DFT results

Calculations on C6Cl4O2 [P21/c, monoclinic] (at 1.5 GPa) with HSE06+D3(BJ) (remark: without LO-TO splitting) yield a highest optical phonon frequency at Γ of 1784 cm^-1. When C6Cl4O2 (P21/c) at ambient pressure is measured, the highest zone-centre phonon is 1690 cm⁻¹ (powder, FTIR absorption).
With PBEsol+D3(BJ), we obtain for CdZnSe2 [P3m1, trigonal] (remark: without LO-TO splitting) a highest optical phonon frequency at Γ of 222 cm^-1.
With PET-OMat-S (machine-learned potential), we obtain for Sc5S6 [C2/m, monoclinic] (remark: without LO-TO splitting) a highest optical phonon frequency at Γ of 331 cm^-1.
Calculations on C8H12N4 [P-1, triclinic] (at 2 GPa) with PET-OMAD-S+D3(BJ) (machine-learned potential) (remark: without LO-TO splitting) yield a highest optical phonon frequency at Γ of 3097 cm^-1.
With MEAM (force field), we obtain for CrCo7 [P-6m2, hexagonal] (remark: without LO-TO splitting) a highest optical phonon frequency at Γ of 260 cm^-1.
Calculations on Pb2TiTaO6 [P4/mmm, tetragonal] with MACE-MPA-0 (machine-learned potential) (remark: without LO-TO splitting) yield a highest optical phonon frequency at Γ of 541 cm^-1.
Calculations on Hg7S6Te [R-3m, rhombohedral] with PET-MAD-S 1.6 (machine-learned potential) (remark: without LO-TO splitting) yield a highest optical phonon frequency at Γ of 239 cm^-1.
With PET-OMAD-S (machine-learned potential), we obtain for La2Cu2PbSn [P-6m2, hexagonal] (remark: without LO-TO splitting) a highest optical phonon frequency at Γ of 167 cm^-1.